Computed values

1. orthorhombic SnCSi [#44], biaxial ε$_∥$ = -1.2%, (001) plane: CHGNet 0.3.0 (machine-learned potential) total energy per atom referenced to zero strain 1.312 meV/atom, mean in-plane stress σ$_∥$ (positive = tensile) -1.038 GPa
2. rhombohedral Li$_3$MoO$_3$F$_3$ [#146]: r2SCAN (remark: without LO-TO splitting) highest optical phonon frequency at Γ 937 cm-1
3. monoclinic BaZrAsPO$_8$ [#8], biaxial ε$_∥$ = -0.8%, (001) plane: EV93 average high-frequency dielectric constant 3.080, static refractive index n(0) averaged over directions 1.755
4. rhombohedral Sn$_3$PO$_4$F$_3$ [#146]: r2SCAN (remark: without LO-TO splitting) highest optical phonon frequency at Γ 1047 cm-1; vs expt.: highest zone-centre phonon = 1058 cm⁻¹ (powder, FTIR absorption in KBr)
5. tetragonal Sc$_2$NiAg [#123]: rSCAN density of states N(E) averaged over approximately E$_F$ ± 0.2 eV 0.730 states/eV per atom, average electron speed at the Fermi level 4.637 10⁵ m/s
6. half-Heusler TiPdSn [F-43m]: PBEsol computed VBM–CBM gap 0.50 eV
7. cubic V$_6$CuAu [#200]: PBEsol+DMFT maximum long-time d-shell magnetic moment in the paramagnetic phase 0.506 Bohr magnetons, largest unscreened (instantaneous) d-shell local moment 1.975 Bohr magnetons, quasiparticle mass renormalization 1.501
8. trigonal RbNaZn$_2$As$_2$ [#164]: PBEsol (remark: without LO-TO splitting) highest optical phonon frequency at Γ 245 cm-1
9. orthorhombic Al$_2$NP [#31]: r2SCAN+D4 E$_f$ -0.91 eV per atom
10. tetragonal NaLiHgSiSe$_4$ [#82]: PBEsol+D3(BJ) cell volume per atom 24.8 Å³/atom
11. tetragonal NaLaYAg [#99]: optPBE-vdW (remark: doubtful) average electron speed at the Fermi level 2.402 10⁵ m/s
12. cubic Ti$_2$TaSn [#225]: MS-B86bl density of states N(E) averaged over approximately E$_F$ ± 0.2 eV 0.792 states/eV per atom, average electron speed at the Fermi level 3.155 10⁵ m/s
13. tetragonal Nb$_7$V [#139]: HSE06 (remark: doubtful: it includes the strain energy of another functional's geometry) E$_f$ 0.04 eV per atom
14. tetragonal MgFePt$_2$ [#123], biaxial ε$_∥$ = +0.5%, (001) plane: EAM (force field) (remark: doubtful: it relaxed to a cell whose proportions differ from the given one's by over 8%) lowest ω$_{opt}$(Γ) (< 0 if imaginary) 69.84 cm-1
15. monoclinic ordered Cd$_{0.25}$Hg$_{0.75}$Se [#8]: PBEsol largest normal-mode wavenumber at the simulation cell's Brillouin-zone center 178.7 cm-1, mixing energy relative to CdSe and HgSe in the P63mc structure 2.626 meV/atom
16. monoclinic Hf$_2$ZrSnSe$_8$ [#12]: rVV10 cell volume per atom 26.4 Å³/atom